Formula  Symmetry  Case  Method  Remark  Result  experiment
Pb2CdS3  P-3m1, No. 164  Se_S (next to 3 Cd and 3 Pb), substituted fraction x = 1/27  r2SCAN  -  calculated widest gap near the Fermi level 1.035 eV; calculated gap between filled and empty levels 1.035 eV  -
RbAgI2  I-4m2, No. 119  Te_I, substituted fraction x = 1/18  DD-RSH-CAM  doubtful  calculated widest gap near the Fermi level 2.377 eV  -
Zn2SnSiP4  I-4, No. 82  -  HSEsol  -  calculated widest gap near the Fermi level 1.872 eV; calculated gap between filled and empty levels 1.872 eV  -
Sr2NiTeO6  I4/m, No. 87  -  HSEsol  not the ground state  calculated widest gap near the Fermi level 3.512 eV; calculated gap between filled and empty levels 3.512 eV; largest spin moment on one atom 1.739 μB  Sr2NiTeO6 (C2/m): optical gap = 3.71 eV (from a Tauc plot for direct transitions, at 298 K, by diffuse reflectance, on a powder)
YSeF  P6_3/mmc, No. 194  -  HSE06  -  calculated widest gap near the Fermi level 2.764 eV; calculated gap between filled and empty levels 2.764 eV  -
La3CuSiS7  P6_3, No. 173  Se_S (site 3 of 3), substituted fraction x = 1/28  r2SCAN  -  calculated widest gap near the Fermi level 2.002 eV; calculated gap between filled and empty levels 2.002 eV  -
NaAgTl2F6  R3, No. 146  Cl_F (2-fold site), substituted fraction x = 1/18  r2SCAN  -  calculated widest gap near the Fermi level 1.927 eV; calculated gap between filled and empty levels 1.927 eV  -
Sr3Ti2SnO9  P-3m1, No. 164  -  LDA  -  calculated widest gap near the Fermi level 2.514 eV; calculated gap between filled and empty levels 2.514 eV  -